DFT results

r2SCAN+rVV10 run on tetragonal CsAuBr3 perovskite finished: density = 5.69 g cm⁻³, energy above the convex hull of competing phases = -47 meV per atom, E_coh per atom = 2.83 eV/atom
r2SCAN+rVV10 run on rhombohedral CsAgF6 (R-3, #148) finished: calculated E_g^dir = 2.14 eV
GGA-PBEsol run on RbPaSe3 (Pm-3m) finished: total magnetic moment per atom = 0.00 μB/atom
r²SCAN run on NaMn3Nb4O12 (Im-3) finished: volume per atom = 11.5 Å³ per atom
r2SCAN+U run on orthorhombic CoMnO2 (Pmc21, #26) finished: largest local moment = 4.01 μ_B, magnetisation μ_0M = 0.46 T, min(E_non-FM) − E_FM = -111 meV per magnetic atom
r2SCAN+rVV10 run on BeB2O4 (Ibam) finished: total magnetic moment per atom = 0.00 μB/atom
HSE run on tetragonal Ca4ScSbSe4 (I4/m, #87) finished: calculated electronic band gap = 1.45 eV
r²SCAN run on orthorhombic LiCaH3 (Pnma, #62) finished: total magnetic moment per atom = 0.00 μB/atom
GGA-PBE run on hcp Ni (P63/mmc, #194) finished: density = 8.93 g cm⁻³, E_coh per atom = 4.73 eV/atom, DOS at E_F = 2.24 per eV per atom [measured: Ni (Fm-3m): cohesive energy = 430.1 kJ/mol (enthalpy of atomisation); Ni (α): density = 8.9 g/cm³ (293 K)]
HSE run on rhombohedral Li2GeTeO6 (R3, #146) finished: calculated E_g^dir = 5.50 eV [measured: band gap = 4.65 eV (powder, diffuse reflectance)]
r2SCAN+rVV10 run on monoclinic Ge3O4F4 (P21, #4) finished: G = 31 GPa, tensile modulus = 76 GPa
GGA-PBE run on YbMg (Pm-3m), no spin finished: density = 5.64 g cm⁻³, E_coh per atom = 1.69 eV/atom, DOS at E_F = 1.10 per eV per atom
r2SCAN+U run on Li2CrO3 (P2/c) finished: volume per atom = 9.6 Å³ per atom
an optimally tuned hybrid (PBE-based, with a spin-orbit correction) run on chalcopyrite-type ZnSnP2 finished: excess of the minimum direct energy gap over E_g as predicted by the optimally tuned hybrid = 0.00 eV
r2SCAN+U run on monoclinic FeCrO(PO4) (C2/c, #15) finished: density = 4.12 g cm⁻³, energy above the convex hull of competing phases = 5 meV per atom
r²SCAN run on hexagonal ZrNiP (P63/mmc, #194), (10-12) slab, spin-unpolarized finished: vacuum work function = 3.92 eV